GeSiN2O (space group Cm), neutral O vacancy (next to 2 Si), 30-atom cell by HSE06@PBE -> calculated largest gap near EF 4.775 eV, calculated energy gap between occupied and unoccupied states 4.775 eV
Ge-I by GFN1-xTB (tight binding) -> mean density of states in a window of roughly ±0.4 eV centred on EF 0.060 states/eV per atom, arithmetic mean of the Voigt and Reuss shear moduli 33.70 GPa, Young's modulus (Voigt–Reuss–Hill average) 87.04 GPa, elastic stiffness coefficient c11 104.9 GPa, elastic stiffness coefficient c12 51.75 GPa, elastic stiffness coefficient c44 39.52 GPa; vs experiment: shear modulus = 52 GPa (300 K), Young's modulus = 136 GPa (diamond, isotropic polycrystal average), C11 = 128.5 GPa (cubic, 298 K), C12 = 48 GPa (single crystal, 300 K), C44 = 68.3 GPa (diamond, 298 K, ultrasound)
fergusonite YNbO4 (space group No. 15), neutral V(Y), 24-atom supercell by PBEsol -> calculated largest gap near EF 2.890 eV, calculated energy gap between occupied and unoccupied states 0.000 eV; vs experiment: undoped YNbO4 (C2/c): band gap = 4.1 eV (powder, absorption edge and luminescence excitation)
ZnPS3 (space group C2/m), sheet, 2 layers by PBE+D3(BJ) -> avg. NN distance rNN 2.137 Å, out-of-plane distance between the outermost atoms 9.624 Å, average interlayer spacing 6.398 Å
monoclinic Pd2Te2SeS (space group No. 6), Cl(Se), substituted fraction x = 1/4 by rev-vdW-DF2 -> mean density of states in a window of roughly ±0.4 eV centred on EF 0.447 states/eV per atom
V3Ga (space group Cmmm), (010) surface, 4.2 Å film by PBE -> work function Φ 4.49 eV
CuAl2-type Zr2Rh by WC (remark: doubtful: it includes the strain energy of another functional's geometry) -> E_form -0.57 eV atom⁻¹
trigonal LaYO3 (space group No. 156), (11-20) surface, film thickness 5.7 Å by PBE -> valence band maximum below the vacuum level 3.84 eV
orthorhombic BaGeO3 (space group No. 19), (001) surface, film thickness 19.3 Å by r2SCAN -> surface energy γ 0.42 J/m2
monoclinic AgCu2Sn (space group No. 11), (010) surface, film thickness 6.5 Å by r2SCAN -> work function Φ 4.59 eV
Te2Se (space group C2), Bi substituting for Se, 1 in 8 by PBEsol -> a-axis lattice constant 7.323 Å, unit-cell edge length b 4.287 Å, c-axis length 5.672 Å, mean dopant–neighbour distance over the 2 closest atoms 2.961 Å, atomic volume change ΔΩ/Ω0 2.348 %
monoclinic SnPtS4 (space group No. 12), As(S) (next to 2 Pt and 1 Sn), substituted fraction x = 1/24 by PBE0 (remark: doubtful) -> calculated largest gap near EF 1.192 eV, calculated energy gap between occupied and unoccupied states 1.192 eV
δ-Pd2Al3 (space group P-3m1), Ga substituting for Al (6-fold site), 1 in 18 by r2SCAN -> ΔE_sub 0.48 eV
beta-Si3N4, neutral V(N) (site 1 of 2), 28-atom host supercell, Si-rich regime by MACE-MPA-0 (machine-learned potential) -> defect formation enthalpy ΔHf 2.53 eV
tolbachite (CuCl2) (space group No. 12), isolated sheet, 4L by PBE0 -> calculated band gap Eg 3.15 eV
monoclinic Ga2AlN3 (space group No. 8), neutral V(N) (site 3 of 6), 36-atom supercell by B3LYP (remark: doubtful) -> total spin moment ms of the cell 0.250 μ_B, maximum local spin moment 0.020 μ_B
wurtzite InN (space group P63mc), (10-10) surface, 9.3 Å film by revPBE+D3(BJ) -> valence band maximum below the vacuum level 4.93 eV
D023 ZrAl3 (space group No. 139), (100) surface, film thickness 6.0 Å by r²SCAN+D3(BJ) -> mean density of states in a window of roughly ±0.2 eV centred on EF 0.602 states/eV per atom
orthorhombic SnC2Si5 (space group No. 38) by PBEsol (remark: doubtful: the average over energy may be far from the value at the Fermi level itself, and can even change the other way) -> mean density of states in a window of roughly ±0.4 eV centred on EF 0.216 states/eV per atom
Zr2CS MAX phase (space group P63/mmc), (11-20) surface, 5.1 Å film by r2SCAN -> work function Φ 3.27 eV
monoclinic AgCuAl2 (space group No. 10), neutral V(Cu), vs. pure elements, 32 atoms/cell by r2SCAN -> defect formation enthalpy ΔHf 0.68 eV
gamma-TeO2 (space group P212121), (010) surface, 7.7 Å film by HSE03 -> electron affinity 2.65 eV
trigonal TiSTe (space group No. 156), neutral Te(S), vs. pure elements, 27 atoms/cell by PBE+D3(BJ) -> defect formation enthalpy ΔHf 1.44 eV
tetragonal Co2HfSi2 (space group No. 139) by MACE-MPA-0 (machine-learned potential) -> E_form -0.76 eV atom⁻¹
CuPt-ordered Ga2AsSb (space group R3m), neutral Li interstitial, 52-atom cell, from the pure elements by PET-MAD-S 1.6 (machine-learned potential) -> defect formation enthalpy ΔHf -0.47 eV
trigonal Zn2SeTe (space group No. 156), (11-20) surface, film thickness 8.4 Å by HSE06@PBE -> calculated band gap Eg 2.62 eV; vs experiment: bulk ZnSe0.5Te0.5 (alloy, F-43m): band gap = 2.3 eV
orthorhombic HfTi3O8 (space group No. 65), Nb(Ti) (site 1 of 2), substituted fraction x = 1/6 by r2SCAN -> total spin moment ms of the cell 1 μ_B, maximum local spin moment 0.173 μ_B
CuPt-ordered InAlP2 (space group R3m), (11-20) surface, 6.1 Å film by PBE -> surface energy γ 0.73 J/m2
rhombohedral CdGeO3 (space group No. 167), (11-20) surface, film thickness 10.6 Å by LAK (remark: doubtful: the cells may differ in a second way, such as a distortion that only some of them made, so their differences needn't come from the stated change) -> calculated band gap Eg 1.75 eV
monoclinic Mg5ZnO6 (space group No. 10), Sb(Zn), substituted fraction x = 1/4 by revPBE+D3(BJ) (remark: doubtful: it includes the strain energy of another functional's geometry) -> ΔE_sub 5.20 eV
Hf2SnSiO8 (space group I-4m2), neutral Hf vacancy (8-fold site), 24-atom cell, from the pure elements by r²SCAN+rVV10 -> defect formation enthalpy ΔHf 19.44 eV
orthorhombic HfTa3 (space group No. 65), (010) surface, film thickness 7.1 Å by LDA (remark: doubtful: it includes the strain energy of another functional's geometry) -> surface energy γ 2.36 J/m2